* Ge2SbScSe5, sheet, two layers, parallel, Se over a deeper Se: rev-vdW-DF2 length of lattice vector a 3.965 Å, mean nearest-neighbour (NN) spacing 2.759 Å, vertical height h between the lowest and highest atoms 29.22 Å, center-to-center interlayer distance 16.09 Å
* FeCoPt2Pd2Ni2 (space group Pmmm, #47), superlattice period 1 + 1: DFT-PBE average nearest-neighbor distance around Co (CN = 12) 2.674 Å
* ordered Mg0.25Zn0.25Cd0.5O (space group P-4m2, #115), superlattice period 1 + 1: WC harmonic average of the effective mass of holes over crystal directions 0.323 m0, VRH shear modulus G 21.92 GPa, E_Hill 61.87 GPa, C11 168.9 GPa, C12 70.86 GPa, C13 109.7 GPa
* gadolinium scandium oxide GdScO3 (space group P3m1, #156), superlattice period 1 + 1: DFT-PBEsol net spin moment 1.4 μB/atom
* tungsten telluride WTe2, 2D sheet, 180°-twisted bilayer with Te in the hollow position: HSE06@PBE (remark: doubtful: the step to a band edge, which was taken from another method's bands, may not hold here) calculated min. direct gap 1.572 eV
* A15 Nb3Sn (space group Pm-3n): DFT-PBEsol mean atomic volume 18 A^3/atom; vs expt.: volume 18.42 Å³/atom (diffraction)
* TiCrCoNiSb2 (space group R3m, #160), superlattice period 2 + 2: DFT-PBEsol DOS near E_F (about ±0.4 eV) 0.522 states/eV per atom, near-E_F spin polarization 84.86 %, maximum atom-resolved spin moment 3.150 μB
* indium aluminum gallium antimonide In4AlGaSb6 (space group P3m1, #156), superlattice period 2 + 2: DFT-PBE mean atomic volume 34 A^3/atom
* ordered RhSi0.5Ge0.5 (space group Pmc21, #26), superlattice period 1 + 1: SevenNet-0 (machine-learned potential) VRH shear modulus G 41.79 GPa, E_Hill 115.3 GPa, Γ-point frequency of the computational cell's topmost phonon branch 325.6 1/cm, Poisson's ratio (Voigt–Reuss–Hill average) 0.379, polycrystalline longitudinal elastic wave velocity v_l 4.987 km s⁻¹, transverse sound velocity v_t of the polycrystalline aggregate 2.198 km s⁻¹
* PdPtGeSi (space group Pm, #6), superlattice period 1 + 1: PET-OMat-S (machine-learned potential) formation energy from the elements -0.5 eV per atom
* BaSrHfSnO6 (space group F-43m, #216), superlattice period 1 + 1: DFT-r2SCAN mean atomic volume 14 A^3/atom
* Al2Ga2P3N (space group Cm), 2 + 2 superlattice: PET-OMAD-S (machine-learned potential) incompressibility 81 GPa
* tantalum sulfide TaS2, 2D sheet: DFT-PBEsol DOS near E_F (about ±0.2 eV) 0.722 states/eV per atom
* A15 Mo3Ge (space group Pm-3n, #223): DFT (LDA) mean atomic volume 15 A^3/atom
* ordered Y2Al0.5In0.5N3 (space group Pmmn, #59), superlattice period 2 + 2: DFT-PBE harmonic average of the effective mass of holes over crystal directions 0.444 m0
* BiSbTe3, sheet, two layers, parallel, Te over Sb: PBE+D3 (remark: doubtful) E_vac − E_VBM 4.9 eV
* WSeS (space group P-6m2, #187), superlattice period 2 + 2: DFT-HSE06 calculated band gap 1.3 eV; vs expt.: WSeS (P3m1): optical gap 1.84 eV (film, 1 layer, photoluminescence band centre)
* CdZnS2 (space group P3m1): DFT-HSE06 calculated band gap 2.6 eV
* tantalum tin sulfide TaSnS2 (space group P63/mmc, #194): PET-MAD-S 1.6 (machine-learned potential) formation energy from the elements -1.0 eV per atom
* Sb2SSeTe, 2D sheet, parallel bilayer, Te-on-S stacking: HSE03 (remark: doubtful: the step to a band edge, which was taken from another method's bands, may not hold here) E_vac − E_VBM 5.9 eV
* ordered Al0.5Ga0.5P (space group P-4m2, #115), superlattice period 1 + 1: GFN1-xTB (tight binding) mean atomic volume 22 A^3/atom
* AlInGa2Sb4 (space group P-4m2), 1 + 1 superlattice: r2SCAN+D3(BJ) (remark: doubtful: the gap is so narrow that the bands may be inverted) harmonic average of the effective mass of holes over crystal directions 0.046 m0
* SnSTe, 2D sheet: optB86b-vdW DOS near E_F (about ±0.2 eV) 0.427 states/eV per atom
* zirconium bromide ZrBr4 (space group P2/c, #13): PBE+D3(BJ) (remark: doubtful) average electron effective mass 2.78 m0
* Hf4H7O (space group P-43m, #215): SevenNet-l3i5 (machine-learned potential) incompressibility 175 GPa
* intermetallic SnMoNi6 (space group P21/m, #11), superlattice period 2 + 2: DFT (LDA) mean atomic volume 12 A^3/atom
* ordered GaP0.5Sb0.5 (space group R3m, #160): DFT (LDA) mean atomic volume 24 A^3/atom
* SnBiSbTe4, 2D sheet, parallel bilayer, Te-on-Sb stacking: rev-vdW-DF2 (remark: doubtful) E_vac − E_VBM 5.0 eV
* ZnCCo3 (space group Pm-3m): DFT-PBEsol DOS near E_F (about ±0.4 eV) 0.888 states/eV per atom, near-E_F spin polarization -31.67 %, maximum atom-resolved spin moment 0.348 μB
* ordered ZrMo0.5W0.5Ge2Si2 (space group Pmm2, #25), superlattice period 1 + 1: DFT-r2SCAN average nearest-neighbor distance around Mo (CN = 10) 2.761 Å
* CoNiGeSi (space group Pmn21, #31), superlattice period 2 + 2: DFT-PBE DOS near E_F (about ±0.4 eV) 0.450 states/eV per atom
* cobalt telluride CoTe2, 2D sheet, 180°-twisted bilayer, Te-on-Co stacking: DFT (LDA) DOS near E_F (about ±0.2 eV) 0.618 states/eV per atom